## AsBiO6Ru2 (R3, no. 146), -1% biaxial strain in the (0001) plane
GGA-PBEsol results
lattice constant a: 5.570 angstrom
c-axis length: 12.81 angstrom
density ρ: 8.426 g/cm^3
mean nearest-neighbour distance: 2.031 angstrom
smallest first-neighbour distance of arsenic: 2.002 angstrom
distance from As to its farthest first-shell neighbor: 2.002 angstrom

## Y2Sc3In2N7 (R3m), -0.5% biaxial strain in the (0001) plane
GGA-PBEsol results
conduction-band effective mass: 0.42 m_e

## AlLuO3 (P3m1, no. 156)
GGA-PBEsol results
remark: doubtful
c-axis length: 6.273 angstrom

## AuCrS2 (R-3m)
PW91 results
net magnetic moment μ: 0.0 μB per atom

## wurtzite ZnO (P63mc), +3% biaxial strain in the (0001) plane
PET-MAD-S 1.6 (machine-learned potential) results
remark: without LO-TO splitting
highest Γ-point phonon frequency: 518 1/cm
observed: ZnO (P63mc): highest zone-centre phonon 552 cm⁻¹ (the silent B1 mode, at 10 K, by inelastic neutron scattering, on a single crystal)

## wurtzite CdSe (P63mc)
PET-OMAD-S+D3(BJ) (machine-learned potential) results
G_Hill: 12.94 GPa
modulus of elasticity (Hill average): 36.03 GPa
elastic stiffness coefficient c11: 73.34 GPa
elastic stiffness coefficient c12: 50.60 GPa
elastic stiffness coefficient c13: 42.32 GPa
elastic stiffness coefficient c33: 86.61 GPa
observed: shear modulus 15.3 GPa, Young's modulus 50 GPa, C11 70.46 GPa (hexagonal, single crystal, 298 K), C12 45.16 GPa (hexagonal, single crystal, 298 K), C13 39.26 GPa (single crystal, 300 K), C33 81.7 GPa (hexagonal, 298 K, ultrasound)

## InSc2 (P63/mmc, no. 194), +0.5% biaxial strain in the (11-20) plane
MACE-MPA-0 (machine-learned potential) results
elastic strain energy: 0.444 meV/atom
average in-plane normal stress (+ tensile, − compressive): 0.605 GPa

## SeSnTe3W (P3m1, no. 156), at 1 GPa
rev-vdW-DF2 results
ΔV/V_0: -2.747 %

## In4Al2As3Sb3 (Cm), on the lattice of In4Al2P3Sb3
r²SCAN results
mean nearest-neighbour distance: 2.584 angstrom
average nearest-neighbor distance at the 4-coordinate As site: 2.558 angstrom

## CSi (P3m1, no. 156)
GGA-PBEsol results
mean atomic volume: 10 Å^3/atom
observed: CSi (R3m): volume 10.33 Å³/atom (diffraction)

## MnO4V (Pmn21, no. 31)
PBE+U results
net magnetic moment μ: 0.7 μB per atom

## BeO4Se (I-4, no. 82)
LAK results
conduction-band effective mass: 0.66 m_e

## O2Ti(B) (C2/m, no. 12), +2.4% biaxial strain in the (010) plane
optB88-vdW results
elastic strain energy: 12.76 meV/atom
average in-plane normal stress (+ tensile, − compressive): 6.636 GPa

## Mo2Ir2NiSi4 (P3m1)
GGA-PBE results
average DOS within approximately ±0.2 eV of the Fermi level: 0.472 states/eV per atom

## wurtzite AsIn (P63mc, no. 186), -3% biaxial strain in the (0001) plane
GFN1-xTB (tight binding) results
mean atomic volume: 27 Å^3/atom
observed: unstrained AsIn (F-43m): volume 27.79 Å³/atom (diffraction)

## Ag2NbO6V (R3, no. 146), on the lattice of Ag2TaNbO6
optB88-vdW results
calculated direct gap E_g,dir: 1.762 eV

## AlSb (P4/mmm, no. 123)
r²SCAN results
mean atomic volume: 26 Å^3/atom
observed: AlSb (F-43m): volume 28.86 Å³/atom (diffraction)

## GeSi7C8 (P3m1)
PET-OMat-S (machine-learned potential) results
G_Hill: 177.7 GPa
modulus of elasticity (Hill average): 412.7 GPa
elastic stiffness coefficient c11: 461.0 GPa
elastic stiffness coefficient c12: 98.81 GPa
elastic stiffness coefficient c13: 50.20 GPa
elastic stiffness coefficient c33: 507.3 GPa

## CsI3Mn (P63/mmc, no. 194), -1.2% biaxial strain in the (0001) plane
GGA-PBE results
mean atomic volume: 41 Å^3/atom
observed: unstrained CsI3Mn (P63/mmc): volume 40.42 Å³/atom (diffraction)

## NbW3S7Se (Pm), +2% uniaxial strain along [100]
r²SCAN results
average DOS within approximately ±0.4 eV of the Fermi level: 0.218 states/eV per atom

## Ga3AlP4 (R3m), -1.2% biaxial strain in the (0001) plane
revTPSS results
conduction-band effective mass: 0.38 m_e

## Al7Zn (P4/mmm, no. 123)
optB86b-vdW results
mean atomic volume: 16 Å^3/atom

## GeBi4Te7 (P-3m1)
LDA results
remark: doubtful: it includes the strain energy of another functional's geometry
E_form: -0.2 eV/atom
observed: formation enthalpy -231.7 kJ/mol (powder, 298 K, EMF of concentration cells)

## GeO3Ti (Amm2, no. 38)
GGA-PBE results
E_form: -2.2 eV/atom

## C4PdPtRb4 (C2/m, no. 12), +4.5% shear strain between [010] and [100]
GGA-PBE results
remark: doubtful
reciprocal of the direction-averaged inverse hole effective mass: 0.513 m_e

## Cl2Na6STe (C2, no. 5)
PET-OMat-S (machine-learned potential) results
remark: without LO-TO splitting
highest Γ-point phonon frequency: 280 1/cm

## CdHg2S3 (Imm2, no. 44)
GGA-PBEsol results
remark: without LO-TO splitting
highest Γ-point phonon frequency: 286 1/cm

## AgCo4Rh (P-6, no. 174), +4.5% biaxial strain in the (10-10) plane, other dimensions held
GGA-PBE results
net magnetic moment μ: 1.3 μB per atom

## demicheleite-(Br) (BiBrS), +3.6% uniaxial strain along [010]
r2SCAN+D3(BJ) results
lattice constant a: 8.211 angstrom
cell length b: 4.206 angstrom
c-axis length: 9.617 angstrom
density ρ: 6.419 g/cm^3
mean nearest-neighbour distance: 2.741 angstrom
smallest first-neighbour distance of sulfur: 2.594 angstrom
observed: BiBrS (Pnma): a = 8.155, b = 4.064, c = 9.86 Å (powder X-ray diffraction, on the paper's own axes); unstrained BiBrS (Pnma): density 6.83 g/cm³ (298 K, X-ray)

## LaPTe3 (P21/m, no. 11)
MACE-MPA-0 (machine-learned potential) results
remark: doubtful: it relaxed to a cell whose proportions differ from the given one's by over 8%
E_form: -0.7 eV/atom

## NiAs-type TeZr
LDA results
E_form: -1.0 eV/atom

## AuBi4CuSn4 (C2, no. 5), +2.4% biaxial strain in the (001) plane
GGA-PBE results
calculated electronic band gap: 0.0 eV